Computed values

compound; symmetry; case; functional; remark; result; measured
NbMoAl10; P312; -; PBE; -; formation energy from the elements -0.2 eV per atom; -
ordered Mo0.5W0.5Sb; P-3m1; -; PBE; -; net spin moment 0.0 μB per atom; -
In3O4; Fd-3m; -; PBE; -; "density 6.562 g cm⁻³; avg. NN distance r_NN 2.227 Å; length of lattice vector a 9.386 Å; first-shell ⟨d⟩ at the In site 2.237 Å"; -
ordered Hf0.25Zr0.75O2; P-4m2; -; PBEsol; -; bulk modulus B_0 195 GPa; -
Na3AsTe4; P-42_1c; -; SevenNet-l3i5 (machine-learned potential); without LO-TO splitting; maximum zone-center phonon frequency (no LO-TO splitting) 219 1/cm; -
Ga2AlAs2Sb; Imm2; -0.75% uniaxial strain along [100]; PET-OMAD-S (machine-learned potential); -; frequency of the lowest Γ-point optical mode (negative values denote imaginary frequencies) 63.11 1/cm; -
Sr2TiPbO6; I4/m; -; MACE-MPA-0 (machine-learned potential); -; formation energy from the elements -2.6 eV per atom; -
hexagonal LaBr3; P63/m; -2.4% biaxial strain in the (0001) plane; PBEsol; -; "frequency of the lowest Γ-point optical mode (negative values denote imaginary frequencies) 73.36 1/cm; average high-frequency dielectric constant 4.748; n_∞ (orientational average) 2.179; refractive index difference n_e − n_o 0.097"; LaBr3 (P63/m): refractive index 2.05 (Ce-doped)
NbMo; Pm-3m; -; MACE-MPA-0 (machine-learned potential); without LO-TO splitting; maximum zone-center phonon frequency (no LO-TO splitting) 226 1/cm; -
AlWN2; P-3m1; -; PET-OMat-S (machine-learned potential); -; cell volume per atom 9 A^3/atom; -
Al2CS; R3m; -1% uniaxial strain along [1-100]; HSE06@PBE; -; calculated minimum direct energy gap 2.734 eV; -
rock-salt AgF; Fm-3m; +2.25% biaxial strain in the (001) plane; PBE; -; cell volume per atom 16 A^3/atom; unstrained AgF (Fm-3m): volume 14.89 Å³/atom (diffraction)